Within HSE, Ba2CuUO6 (space group I4/m) is found to have a calculated least direct gap of 3.15 eV, a density of 7.53 g/cm³ and an energy above competing phases of 38 meV/atom.

Within Boltzmann equation in r²SCAN, ZnGa2GeN4 (space group I-42m) is found to have a share of the lattice thermal conductivity that is tunnelling between modes at 300 K by the Boltzmann equation in r2SCAN of 0.22 %, a ratio of the best direction's lattice thermal conductivity to the worst's at 300 K by the Boltzmann equation in r2SCAN of 1.05, a lattice thermal conductivity in r2SCAN at 300 K in the worst direction of 85.0 W/(m K), a mean width of the phonons, as a share of their frequency, at 300 K by the Boltzmann equation in r2SCAN of 0.39 % and a mean lattice thermal conductivity at 300 K by the Boltzmann equation in r2SCAN of 86.00 W/(m K).

Ga4GeSb2Te (space group I-42m) was studied in r²SCAN+rVV10, where its net moment equals 0.00 μB per atom.

a (103)-oriented YMn2Ge2 surface (space group I4/mmm) was studied in r²SCAN, where its work function equals 3.92 eV.

The (310) surface of Sc3SbO (space group Pm-3m) was studied in r²SCAN+rVV10, where its work function equals 3.33 eV.

Within r²SCAN, La2Cu2Sn (space group P4/mbm) is found to have a shear modulus of 24 GPa and a Young's modulus of 63 GPa.

a (001)-oriented Tm2Hg surface (space group Pnma) was studied in r²SCAN+rVV10, where its work function equals 3.45 eV.

a (100)-oriented α-stannous selenide surface was studied in r²SCAN+rVV10, where its ionization potential equals 4.70 eV. Measurements on it find an ionisation energy of 4.92 eV (orthorhombic (GeS-type, Pnma), (100) face, XPS secondary cut-off).